First-principles data

compound, space group, experiment, method, mean atomic volume [Å^3/atom]
CsAuS, Cmcm, -, r2SCAN+rVV10, 32
tetragonal LaOI, P4/nmm, volume = 26.12 Å³/atom (diffraction), r2SCAN+D3, 26
TlTaO3, Fd-3m, -, r²SCAN, 15
monoclinic LiRhF4, P21/c, -, r2SCAN+rVV10, 11